Simulation summary

We ran r²SCAN on SrCuSn (P63/mmc) and found that its lowest ω_opt(Γ) (< 0 if imaginary) is 55.84 cm^-1.
When ZnHfNbC (P2/m, #10) is calculated with optB88-vdW (remark: doubtful: it includes the strain energy of another functional's geometry), the formation energy per atom is -0.53 eV/atom.
We ran vdW-DF3-opt2 on rhombohedral arsenic (-1% [11̄00] uniaxial strain) and found that its mean atomic volume is 22.1 Å³/atom. As measured, unstrained As (R-3m) has a volume of 21.33 Å³/atom (78 K, diffraction).
When CuAgAl2Te4 (P1) is calculated with vdW-DF3-opt1 (remark: doubtful: it includes the strain energy of another functional's geometry), the configurational energy (I4̄ ordering taken as zero) is 47.16 meV atom⁻¹.
When Ta3CrW2C3 (P3m1) is calculated with GGA-PBEsol, the density of states N(E) averaged over approximately EF ± 0.2 eV is 0.396 states/eV per atom, the Voigt–Reuss–Hill shear modulus is 153.8 GPa, the modulus of elasticity (Hill average) is 391.3 GPa, the elastic tensor component C11 is 515.2 GPa, the elastic tensor component C12 is 165.4 GPa and the elastic tensor component C13 is 176.9 GPa.
We ran r²SCAN on silver lanthanum tungstate (I4̄, #82) (+0.5% [110] uniaxial strain) and found that its strain energy per atom is 0.057 meV atom⁻¹ and its uniaxial tensile stress (negative in compression) is 0.446 GPa.
When Li₂ThBi₂ (P3̄m1, #164) (pressurized to 3 GPa) is calculated with HSE, the volume change is -6.345 %.
When MgZrPd (P6̄2m, #189) is calculated with r²SCAN, the formation energy per atom is -0.47 eV/atom.
When Ba₂MgSeO₆ (Fm3̄m, #225) (+2.4% (001) biaxial strain) is calculated with DFT-LDA, the computed band gap is 0.81 eV.
When AuNi2Sn2 (Pmma) is calculated with r²SCAN, the mean atomic volume is 16.6 Å³/atom.
We ran PET-OMAD-S (machine-learned potential) on V₃B₄ (Immm, #71) and found that its mean atomic volume is 8.3 Å³/atom. In experiments on it, the volume is 8.62 Å³/atom (295 K, diffraction).
We ran GLLB-SC on calcium carbide (I4/mmm, #139) (-3.6% (110) biaxial strain) (remark: doubtful) and found that its electron band mass is 0.44 m0.